crystal	symmetry	case	functional	calculated direct gap E_g,dir [eV]	measured
PtZrSn₂S₄Se₄	-	two-dimensional (2D) nanosheet, +0.75% uniaxial strain in its plane, at right angles to a shortest lattice vector	PBE0@PBE	1.861	-
SnGeSi2O8	Pmmm	+0.75% shear strain between [100] and [001]	RPBE	1.596	-
ordered In₀.₅Ga₀.₅P	Cm	+1.5% uniaxial strain along [100], other dimensions held	PBE0@PBE	2.011	unstrained In0.5Ga0.5P (alloy, F-43m): band gap 1.85 eV (direct)
HfO2	P42/nmc	-	PW91	4.754	HfO2 (monoclinic, P21/c): smallest direct gap 5.61 eV (powder, 300 K, diffuse reflectance)
ordered Ge₁.₅Si₁.₅N₄	C2	+3% shear strain between [010] and [001]	PBE	3.244	-
anti-Ruddlesden-Popper Sr₄P₂O	I4/mmm	+1.5% biaxial strain in the (001) plane	HSE06@PBE	2.145	-
Ga₂Sc₂YN₅	R3m	-	HSEsol	2.545	-
elpasolite Cs2LiYCl6	Fm-3m	-2.4% uniaxial strain along [001]	TASK	6.513	unstrained Cs2LiYCl6 (Fm-3m): band gap 7.5 eV (estimate from optical spectroscopy)
Pd₃Rb₂S₄	Fmmm	-	HSEsol	2.301	-
SnSiC2	P63mc	-0.5% uniaxial strain along [0001]	WC	2.381	-
TaYO₄	P4̄m2	at 6 GPa	r2SCAN	3.315	TaYO4 (C2/c) at ambient pressure: band gap 5.0 eV (transmittance)
zinc-blende AlSb	-	-4.5% biaxial strain in the (001) plane	GW (G0W0 from PBE)	2.550	unstrained AlSb (F-43m): smallest direct gap 2.39 eV (extrapolated to 0 K)
NbN	I4₁md	-	HSE06	1.155	-
ordered GaSe₀.₅S₀.₅	P3m1	-	HSE06@PBE	1.880	-
NbTaLi₂O₆	R3	-	PBE	3.562	-
4H-Si	P6₃/mmc	-	PBEsol	1.203	Si (Fd-3m): smallest direct gap 3.4 eV (300 K)